| compound | symmetry | system | functional | computed bandgap [eV] | experimental value |
|---|---|---|---|---|---|
| AuCuSn2 | - | (10-10) film, about 7 Å thick, with In for the outermost Sn | revPBE | 0.0 | - |
| molybdenum mononitride | P6$_3$/mmc, hexagonal | (11$\bar{2}$0) face, 7.1 Å thick film | r2SCAN meta-GGA | 0.0 | bulk MoN (phase not stated): band gap 0 eV (a metal, no gap) |
| NaHgH$_3$ | Pm$\bar{3}$m, cubic | - | GGA-PBEsol | 0.0 | - |
| MgSn$_2$O$_3$ | P2$_1$/m, monoclinic | (010) face, 6.0 Å thick film | LAK | 1.8 | - |
| molybdenum sulfide selenide | P$\bar{3}$m1, trigonal | isolated sheet, 1L nanosheet | HSE06@PBE | 2.3 | MoSeS (P3m1): optical gap 1.68 eV (film, 1 layer, photoluminescence) |
| WSSe | R3m, rhombohedral | isolated sheet, 1L nanosheet | DFT-LDA | 1.8 | WSSe (R3m): optical gap 1.77 eV (film, 1 layer, 295 K, micro-photoluminescence peak) |
| Mn$_2$CdSi | P4/mmm, tetragonal | - | DFT-LDA | 0.0 | - |
| GaAs | Cmc21 | - | PBEsol+D3 | 0.5 | GaAs (phase not stated): band gap 1.4 eV (cesiated surface) |